wurtzite CdS, +1.6% equibiaxial strain in (0001), other strain components zero
functional: DFT-HSE06
calculated smallest direct gap: 1.850 eV
experiment: unstrained CdS (hexagonal, P63mc): band gap = 2.42 eV

Ni2Si (space group Fm-3m, No. 225), at the lattice parameters of Pd2Si
functional: DFT-PBEsol
net magnetic moment μ: 0.00 μB per atom

cubic perovskite CaSnO3
functional: PET-OMAD-S (machine-learned potential)
remark: without LO-TO splitting
ω_max(Γ): 739 cm⁻¹

WMo2ReS8 (space group P3m1, No. 156), +2% equibiaxial strain in (0001), other strain components zero
functional: optB88-vdW
remark: doubtful: the average over energy may be far from the value at the Fermi level itself, and can even change the other way
density of states within about 0.4 eV of the Fermi energy: 0.259 states/eV per atom

Mn3RhN (space group Pm-3m, No. 221), (001) biaxial strain, ε = +1.2%
functional: DFT-PBE
remark: doubtful
density of states within about 0.2 eV of the Fermi energy: 1.312 states/eV per atom

Al8Se5S3 (space group Pm, No. 6)
functional: GLLB-SC
calculated smallest direct gap: 2.231 eV

W2MoO9 (space group Cmmm, No. 65)
functional: DFT-PBEsol
enthalpy of formation: -2.07 eV/atom

SnCdO2 (space group P4mm, No. 99)
functional: PBE+D3(BJ)
volume: 17.0 Å3/atom

Ti2Ga (space group P6_3/mmc, No. 194)
functional: DFT-PBE
density of states within about 0.2 eV of the Fermi energy: 1.206 states/eV per atom
direction-averaged ωp: 3.472 eV
free-carrier plasma energy in the ab plane: 2.689 eV
intraband plasma frequency ωp (E ∥ c): 4.659 eV
orientation-averaged ρλ product: 10.54 10⁻¹⁶ Ω m²
basal-plane resistivity scaling figure of merit (ρ0λ): 15.98 10⁻¹⁶ Ω m²

PbMg2N2 (space group P-3m1, No. 164), at the lattice parameters of CaMg2N2
functional: DFT-PBE
remark: doubtful: the gap is so narrow that the bands may be crossed or inverted
calculated Eg: 0.06 eV

YSc6InN8 (space group Pmm2, No. 25)
functional: MACE-MPA-0 (machine-learned potential)
bulk elastic modulus: 179 GPa

cuprostibite (Cu2Sb)
functional: DFT-r2SCAN
volume: 16.1 Å3/atom
experiment: volume = 16.28 Å³/atom (diffraction)

Zr2GeSiO8 (space group R3m), at 6 GPa
functional: DFT-PBEsol
calculated Eg: 4.82 eV

ilmenite-type MnNiO3, +1.6% equibiaxial strain in (0001), other strain components zero
functional: PBEsol+U
calculated Eg: 1.68 eV
experiment: MnNiO3 (rhombohedral, R-3): band gap = 2.2 eV (nanostructure, UV-visible absorption)

TaWSe4 (space group P-3m1, No. 164), uniaxial strain ε = -1.6% along [1-100]
functional: PBE+D3(BJ)
density of states within about 0.4 eV of the Fermi energy: 0.356 states/eV per atom
strain energy Es: 2.809 meV per atom
uniaxial stress (+ tensile, − compressive): -2.650 GPa

AgGaO2 (space group P3m1, No. 156)
functional: DFT-PBE
remark: without LO-TO splitting
ω_max(Γ): 696 cm⁻¹
experiment: AgGaO2 (3-layer polytype, R-3m): highest zone-centre phonon = 674 cm⁻¹ (powder, Raman)

HfSiC2 (space group R3m, No. 160)
functional: DFT-PBE
remark: doubtful
electron band mass: 0.45 mₑ

TiSi3O8 (space group P-4m2, No. 115)
functional: DFT-r2SCAN
enthalpy of formation: -3.03 eV/atom

W2IrPt (space group Pmm2), -0.75% biaxial strain in the (100) plane
functional: DFT (LDA)
density of states within about 0.2 eV of the Fermi energy: 0.491 states/eV per atom
avg. Fermi velocity vF: 5.217 10⁵ m/s

Ni4AlSi3 (space group Pmc21)
functional: DFT-PBE
largest single-site spin moment (m_max): 0.000 μB

MgCdPI (space group P3m1, No. 156)
functional: PBE+D3(BJ)
remark: doubtful
mh* (harmonic average over directions): 0.135 mₑ

InS (space group P63mc)
functional: rSCAN
remark: doubtful
density of states within about 0.2 eV of the Fermi energy: 0.495 states/eV per atom
avg. Fermi velocity vF: 5.341 10⁵ m/s

RuCu3Al8 (space group C222), +2% biaxial strain in the (010) plane, other dimensions held
functional: DFT (LDA)
average nearest-neighbour interatomic distance: 2.529 Å
shortest Ru–neighbor distance in the first coordination shell: 2.486 Å
longest center-to-vertex distance in the Ru coordination polyhedron: 2.554 Å

Mn3PtN (space group P-4m2, No. 115)
functional: DFT-r2SCAN
enthalpy of formation: -0.69 eV/atom

Mo2S3Se, sheet
functional: DFT-PBEsol
remark: doubtful
E_vac − E_CBM: 3.85 eV

Mg2PBr, sheet
functional: DFT-PBEsol
average nearest-neighbour interatomic distance: 2.491 Å
vertical distance between the top and bottom atoms: 3.849 Å
lattice parameter a: 4.228 Å
Mg-site bond distance averaged over the first neighbor shell: 2.433 Å

CSi2 (space group P-3m1, No. 164)
functional: DFT-PBE
density of states within about 0.2 eV of the Fermi energy: 0.215 states/eV per atom

MgZnSSe (space group P3m1, No. 156)
functional: DFT-r2SCAN
calculated Eg: 2.49 eV

MnZnSe2 (space group Cm, No. 8)
functional: PBEsol+U
largest single-site spin moment (m_max): 4.463 μB

alpha-LiBi
functional: DFT-r2SCAN
remark: doubtful
frequency of the lowest Γ-point optical mode (negative values denote imaginary frequencies): 161.7 cm⁻¹

ScInN2 (space group Amm2, No. 38)
functional: DFT-PBE
enthalpy of formation: -0.76 eV/atom

TaNbAsP (space group Imm2, No. 44), (001) biaxial strain, ε = -0.75%
functional: MACE-MPA-0 (machine-learned potential)
strain energy Es: 2.234 meV per atom
half-trace of the in-plane stress tensor (compression negative): -2.931 GPa